{"compound": "CuMgSe2", "space_group": "R3m", "method": "PET-OMat-S (machine-learned potential)", "ΔEf [eV per atom]": -0.6}
{"compound": "La3Sn", "space_group": "Pm-3m", "method": "PET-OMat-S (machine-learned potential)", "bulk modulus [GPa]": 43}
{"compound": "GaSbSeTe2", "space_group": "R3m", "method": "DFT (PBE)", "average DOS within approximately ±0.2 eV of the Fermi level [states/eV per atom]": 0.181}
{"compound": "ordered Mg0.25Hg0.5Zn0.25Se", "space_group": "Pmm2", "method": "DFT (PBE)", "remark": "doubtful: it includes the strain energy of another functional's geometry", "ΔEf [eV per atom]": -0.6}
{"compound": "Hg3SeTe2", "space_group": "P-3m1", "method": "DFT (PBEsol)", "ΔEf [eV per atom]": -0.1}
{"compound": "Sr3ZrTiRuO9", "space_group": "P3m1", "method": "LDA+U", "remark": "doubtful: the average over energy may be far from the value at the Fermi level itself, and can even change the other way", "average DOS within approximately ±0.4 eV of the Fermi level [states/eV per atom]": 0.244, "spin polarization ratio near the Fermi energy [%]": -38.81}
{"compound": "HfZrO4", "space_group": "Pmmn", "system": "at 3 GPa", "method": "DFT (PBEsol)", "effective mass of electrons [m₀]": 0.87}
{"compound": "Ga2Al2N3P", "space_group": "Pm", "method": "MS2", "remark": "doubtful: it includes the strain energy of another functional's geometry", "ΔEf [eV per atom]": -0.6}
{"compound": "ZrNbN2", "space_group": "P4/mmm", "method": "DFT (PBEsol)", "a [angstrom]": 3.156, "c lattice constant [angstrom]": 4.470, "density [g cm⁻³]": 7.915, "average distance from each atom to its closest neighbor [angstrom]": 2.231}
{"compound": "MgI2", "space_group": "R-3m", "experimental value": "MgI2 (P-3m1): volume = 34.18 Å³/atom (150 K, diffraction)", "method": "PBE+D3(BJ)", "volume [Å³/atom]": 34}
{"compound": "t-Te", "experimental value": "band gap = 0.33 eV", "method": "optB88-vdW", "remark": "doubtful: the gap is so narrow that the bands may be crossed or inverted", "calculated band gap [eV]": 0.1}
{"compound": "PbSiC2", "space_group": "P-4m2", "method": "HSE06 hybrid DFT", "calculated band gap [eV]": 1.7}